Simulation summary

At the r2SCAN+D4 level, beta-LiAsSe2 shows a net spin moment of 0.00 Bohr magnetons per atom.

Experiment gives CrGeTe3 (R-3) an ordered moment of 3 μB (layered van der Waals crystal, ferromagnetic, single crystal, for Cr, 10 K, magnetization) and a saturation moment per atom of 0.6 μB (layered van der Waals honeycomb, single crystal, 2 K, isothermal magnetization). At the r2SCAN+rVV10 level, CGT (CrGeTe3) (R-3) shows a highest magnetic moment on any atom of 3.20 Bohr magnetons, a net magnetization of 0.25 T and a FM stabilisation energy against the most favourable competing order of 1.8 meV per magnetic atom.

At the DFT (PBE) level, NaSn2As2 (R-3m) shows a net spin moment of 0.00 Bohr magnetons per atom.

At the r2SCAN+rVV10 level, NaLiLu2Te4 (R-3m) shows a theoretical band-gap energy of 1.42 eV.

At the DFT (r2SCAN) level, Rh8Cu3Ga5 (Pm-3m) shows a mean atomic volume of 13.2 Å3/atom.

According to DFT (r2SCAN), Heusler Ru2MnGa (Fm-3m) has a shear elastic modulus of 132 GPa and an elastic modulus (E) of 332 GPa.

At the r2SCAN+rVV10 level, Ba3B4O8Cl2 (P2/c) shows a mean atomic volume of 17.5 Å3/atom.

According to DFT (PBEsol), WB3P5 (P63mc) (compare: mixture) has a PBEsol band gap of 0.60 eV.